Al3AuY2Zn4 (space group P-4m2) by r²SCAN -> Au-site Vzz -7.24 ×10²¹ V/m², quadrupole asymmetry parameter for gold 0.00, modulus of the gold nuclear quadrupole coupling e²Qq/h 95.7 MHz, frequency of the uppermost Au NQR line 47.9 MHz
BaLaNbO6Zn (space group P1) by r²SCAN -> √⟨u²⟩ per Cartesian component for Ba at 298 K 0.075 Å, √⟨u²⟩ per Cartesian component for La at 298 K 0.089 Å, √⟨u²⟩ per Cartesian component for Zn at 298 K 0.078 Å, √⟨u²⟩ per Cartesian component for Nb at 298 K 0.063 Å, √⟨u²⟩ per Cartesian component for O at 298 K 0.095 Å
BiNbO4 (space group P-1), Nb vacancy, site 2i at 0.26 0.67 0.18 by r2SCAN with HSE06 band edges (remark: further charges may be stable) -> classical barrier height Eb for radiationless electron capture at defect charge -1 0.17 eV, luminescence band maximum for radiative capture of an electron by the defect with charge -1 0.93 eV
CdSb-type SbZn, O atom occupying a Sb lattice site (OSb) by DD-RSH-CAM (remark: further charges may be stable) -> (+/3−) transition level above the valence band 0.10 eV, (+/3−) transition level below the conduction band 0.48 eV
B2FeTa2 (space group Immm) by r2SCAN with spin–orbit coupling -> orbital magnetic moment of tantalum with spins along the b axis 0.002 μ_B, orbital magnetic moment of boron with spins along the b axis 0.000 μ_B, orbital moment of Ta for a-axis magnetisation 0.009 μ_B, orbital moment of B for a-axis magnetisation -0.003 μ_B
Au2BaSb2Sc (space group P-3m1), 197Au Mössbauer spectrum by r2SCAN+rVV10 -> quadrupole splitting ΔEQ of Au 2.48 mm/s, Au-site Vzz 23.4 ×10²¹ V/m², quadrupole asymmetry parameter for gold 0.00
KPuCl6 (space group C2/m) by r2SCAN+rVV10 -> occupied Cl 3p band centre relative to the VBM -1.58 eV
Co2Fe2GaInTi2 (space group P-4m2) by r2SCAN with spin–orbit coupling -> local orbital moment on Fe for spin quantisation along the c axis 0.054 μ_B
CaSc2Au2 (space group P4/mbm) by r²SCAN -> Au-site Vzz -17.3 ×10²¹ V/m², quadrupole asymmetry parameter for gold 0.79, modulus of the gold nuclear quadrupole coupling e²Qq/h 229 MHz, frequency of the uppermost Au NQR line 126 MHz
alpha-Ir2NdSi2 by r²SCAN -> Ir-site Vzz -4.50 ×10²¹ V/m², quadrupole asymmetry parameter for iridium 0.00, modulus of the iridium nuclear quadrupole coupling e²Qq/h 88.8 MHz, frequency of the uppermost Ir NQR line 44.4 MHz
Co2AgZn9 (space group P4/mmm) by r2SCAN with spin–orbit coupling -> magnetocrystalline anisotropy constant 0.26 MJ/m³, MAE 0.13 meV per magnetic atom
LaOs4Sb12 (space group Im-3) by revTPSS -> a-axis length 9.307 Å; vs experiment: a = 9.303 Å (X-ray diffraction)